Simulation summary

K₂SiN₂ [Ibam] / r2SCAN+rVV10 / energy of formation: -0.76 eV/atom
VFePt2 [P4/mmm] / PBE / energy of formation: -0.41 eV/atom
Ti₂Rh₆B [P4/mmm] / r2SCAN / energy of formation: -0.65 eV/atom
TlBiO₃ [R3̄] / r2SCAN / energy of formation: -0.90 eV/atom
Sc6Ni16P7 [Fm-3m] / r2SCAN / energy of formation: -0.81 eV/atom
KCo₂Se₂ [I4/mmm] / PBE / energy of formation: -0.47 eV/atom
LiInO₂ [I4̄2d] / PBE / energy of formation: -1.66 eV/atom
Ba₂Ir₄B [F4̄3m], NSP calculation / r2SCAN / energy of formation: -0.26 eV/atom
ReOs₄Al₃ [Im3̄m] / r2SCAN / energy of formation: -0.31 eV/atom
YF₃ [Pnma] / PBE / energy of formation: -4.11 eV/atom; vs measured: formation enthalpy = -1718 kJ/mol (orthorhombic)
TlInSe₂ [Cmc2₁] / rev-vdW-DF2 / energy of formation: -0.47 eV/atom
KNaTi2O4 [R-3m] / r2SCAN / energy of formation: -2.64 eV/atom
PtB [R3̄m] / PBE / energy of formation: -0.18 eV/atom
K₂EuNbO₄S [P4/nmm] / r2SCAN / energy of formation: -2.50 eV/atom
LiFeO₂ [I4̄2d] / r2SCAN / energy of formation: -1.93 eV/atom; vs measured: LiFeO2 (alloy, Fm-3m): formation enthalpy = -750.7 kJ/mol, or -1.945 eV/atom (solution calorimetry)
Li₂CuN [P3̄m1] / HSE06 / energy of formation: -0.30 eV/atom